1. HfTa2ZrSi4 in Pmm2, +2% biaxial strain in the (001) plane: PBE atomic volume 17.3 Å3/atom
2. CsCl-type RuSc, pressure: 8 GPa: TPSS atomic volume 15.5 Å3/atom [measured: RuSc (Pm-3m) at ambient pressure: volume = 16.43 Å³/atom (diffraction)]
3. B20 RuGe in P213: MACE-MPA-0 (machine-learned potential) atomic volume 14.6 Å3/atom
4. Bi3In5 in I4/mcm, uniaxial strain ε = -0.75% along [110]: PBE atomic volume 29.5 Å3/atom
5. CrWTaAsP2 in Cm: LDA atomic volume 14.2 Å3/atom
6. NiPtCoFe in Pmmm, +0.75% biaxial strain parallel to (001): EAM (force field) atomic volume 11.8 Å3/atom
7. MgCaNH in I4_1md, -1.5% biaxial strain parallel to (100): PET-OMAD-S+D3(BJ) (machine-learned potential) atomic volume 12.3 Å3/atom
8. AlGaIn2As4 in Cm: PBEsol atomic volume 25.5 Å3/atom
9. Ge3Si2C3 in P3m1: PBE atomic volume 13.9 Å3/atom
10. ordered Mg0.6Cd0.4O in Immm, +2% biaxial strain parallel to (001): PBEsol atomic volume 11.1 Å3/atom
11. Fe8Ni3CuO16 in C2: PBE+U atomic volume 11.1 Å3/atom
12. antifluorite dilithium oxide, pressure: 16 GPa: PBEsol atomic volume 7.2 Å3/atom [measured: Li2O (Fm-3m) at ambient pressure: volume = 8.23 Å³/atom (diffraction)]
13. Al2Ga2NP3 in R3m: PBEsol atomic volume 18.1 Å3/atom
14. gold: revPBE atomic volume 18.3 Å3/atom [measured: volume = 16.96 Å³/atom (diffraction)]
15. cubic perovskite calcium hafnium oxide: PBE atomic volume 14.0 Å3/atom
16. C15 ScAl2 in Fd-3m, +4.5% biaxial strain in the (001) plane: WC atomic volume 19.2 Å3/atom
17. Ni2Co5Fe7 in P2/m: PBEsol atomic volume 11.0 Å3/atom
18. ZnCdCu2O4 in P4/mmm: PBEsol atomic volume 10.4 Å3/atom
19. lanthanum gallium oxide in Pm-3m: PBEsol atomic volume 11.5 Å3/atom [measured: LaGaO3 (Pnma): volume = 11.74 Å³/atom (diffraction)]
20. Ni6Pt2GeSi7 in Pm, pressure: 15 GPa: r2SCAN atomic volume 12.0 Å3/atom
21. TiZrMn2O6 in R3, -0.75% biaxial strain parallel to (0001): rigid-ion Morse (force field) atomic volume 11.8 Å3/atom
22. PbSbS2Br in C2/m: r2SCAN+rVV10 atomic volume 28.2 Å3/atom
23. ScRuLa2O6 in I4/m: MACE-MPA-0 (machine-learned potential) atomic volume 13.0 Å3/atom
24. Sn2Ag3Ni3 in Amm2, -3% biaxial strain parallel to (001): PBEsol atomic volume 15.2 Å3/atom
25. T2-W5B2Si: SevenNet-l3i5 (machine-learned potential) atomic volume 12.9 Å3/atom
26. Ga2InPSb2 in I-4m2: PBEsol atomic volume 27.4 Å3/atom
27. Rh2LaGe2 in I4/mmm: LDA atomic volume 17.9 Å3/atom
28. SnCdCa in P-62m: PET-MAD-S 1.6 (machine-learned potential) atomic volume 26.4 Å3/atom
29. 2H-AlAuO2: MACE-MPA-0 (machine-learned potential) atomic volume 11.5 Å3/atom
30. CoPtGeSi in Pmc2_1: PBE atomic volume 14.3 Å3/atom
31. La2RuSbO6 in Fm-3m: LDA atomic volume 12.8 Å3/atom
32. In4SbAs2P in P-42m: GFN1-xTB (tight binding) atomic volume 29.2 Å3/atom